DFT results

| formula | space group | case | method | remark | result | expt. |
|---|---|---|---|---|---|---|
| Ti5Zn2Al | #139 | - | hybrid DFT (HSE06) | - | calculated E_gap 0.00 eV | - |
| CdVO3 | #140 | - | MACE-MPA-0 (machine-learned potential) | - | atomic volume 11.3 Å3/atom | CdVO3 (Pnma): volume 13.39 Å³/atom (diffraction) |
| Sc2Si4O11 | P-1 | +1.6% uniaxial strain along [100] | r²SCAN+D3(BJ) | - | atomic volume 14.4 Å3/atom | - |
| Au4NiGa | #65 | - | HSE12 | - | density of states N(E) averaged over approximately EF ± 0.2 eV 0.266 states/eV per atom | - |
| FePtO3 | R-3 | - | DFT-PBEsol | not the ground state | atomic volume 10.7 Å3/atom | - |
| tetragonal SrHfO3 | - | under uniaxial strain of -0.75% in the [110] direction | hybrid DFT (HSE06) | - | atomic volume 13.5 Å3/atom | - |
| monoclinic AlNbO4 | - | under uniaxial strain of +1.6% in the [010] direction | AM05 | doubtful | hole eff. mass (directional harmonic avg.) 2.961 m_0 | - |
| Mg3RuPd2InGe2 | Amm2 | - | AM05 | doubtful: it includes the strain energy of another functional's geometry | enthalpy of formation -0.42 eV per atom | - |
| HfTa2W8 | C2/m | - | PET-MAD-S 1.6 (machine-learned potential) | - | atomic volume 16.7 Å3/atom | - |
| Sr2ZrNbO6 | #12 | - | DFT-PBEsol | - | Debye temperature (elastic) 474.1 K | - |
| CaIrCoSi2 | #22 | ordered F222 structure | MACE-MPA-0 (machine-learned potential) | - | vt (polycrystal) 2.943 km/s; Debye temperature (elastic) 386.7 K | - |
| La2AgAuIn4 | #38 | - | PET-OMat-S (machine-learned potential) | - | lowest zone-centre optic mode frequency (negative when imaginary) 52.47 cm-1 | - |